Calculated properties

We ran PBE+D3(BJ) on RuSe2 (P-3m1) and found that its volume is 18.8 Å³/atom. In the lab, RuSe2 (Pa-3) shows a volume of 17.42 Å³/atom (diffraction).

We ran PBEsol on TiSO₅ (Pnma, no. 62) (under uniaxial strain of -1% in the [010] direction) and found that its volume is 13.7 Å³/atom. When unstrained TiSO5 (Pnma) is measured, the volume is 12.95 Å³/atom (298 K, diffraction).

When MgSnSTe (P4/mmm, no. 123) (at 1.5 GPa) is calculated with PBE, the volume is 25.4 Å³/atom.

We ran PBE on titanium carbide (P6₃mc, no. 186) and found that its volume is 11.9 Å³/atom. As measured, TiC (Fm-3m) has a volume of 10.13 Å³/atom (diffraction).

When GeSi5 (P3m1) (at 3 GPa) is calculated with PBE, the volume is 20.2 Å³/atom.

When ordered Sn₀.₂₅Si₀.₇₅ (P3m1, no. 156) is calculated with LDA, the volume is 22.6 Å³/atom.

When PbMgSe₂ (P6̄m2, no. 187) is calculated with rev-vdW-DF2, the volume is 33.3 Å³/atom.

We ran PBE on 4H-silicon carbide and found that its volume is 10.5 Å³/atom. Experimentally, SiC (R3m) has a volume of 10.33 Å³/atom (diffraction).

When ordered Sn₀.₆₂₅Ge₀.₃₇₅ (Cm, no. 8) (Cm site ordering, fraction of unlike pairs = 38%) is calculated with r²SCAN, the volume is 30.4 Å³/atom.

We ran r2SCAN+rVV10 on GeSi₆C₇ (R3m, no. 160) and found that its volume is 10.5 Å³/atom.

We ran r2SCAN+rVV10 on CdCl2-type nickel chloride and found that its volume is 19.5 Å³/atom. Experiment gives it a volume of 20.31 Å³/atom (diffraction).

When In2MnFeO6 (P-6m2) is calculated with PBE, the volume is 12.1 Å³/atom.

When monoclinic potassium chromium trifluoride (biaxial ε∥ = -0.8%, (001) plane) is calculated with PBE, the volume is 15.1 Å³/atom. Measurements on unstrained KCrF3 (C2/m) find a volume of 14.55 Å³/atom (diffraction).

When Mg₂CdZnTe₄ (R3m, no. 160) is calculated with LDA, the volume is 31.6 Å³/atom.

We ran PET-OMAD-S (machine-learned potential) on ZrWO₅ (I4mm, no. 107) (at 4.5 GPa) and found that its volume is 18.8 Å³/atom.

We ran MACE-MPA-0 (machine-learned potential) on FeIr₆Au (P4/mmm, no. 123) and found that its volume is 14.6 Å³/atom.